Simulation summary

Within PBEsol+DMFT, HfTiCSb (space group P-6m2) (at the lattice parameters of HfZrCSb) is found to have a theoretical band gap of 0.00 eV. AlIn3P4 (space group P-43m) (uniaxial [111] strain of -3%) was studied in WC, where its theoretical band gap equals 1.01 eV. In the lab, AlIn3P4 (alloy, P63mc) shows a band gap of 2.05 eV (nanostructure, 300 K, cathodoluminescence). MoN (space group P6_3/mmc) was studied in HSE12, where its theoretical band gap equals 0.00 eV. In experiments on MoN (hexagonal, ordered, P63mc), the band gap is 0 eV (a metal, no gap). YAgS2 (space group C2) (on the lattice of ScAgS2) was studied in DFT-PBEsol, where its theoretical band gap equals 0.70 eV.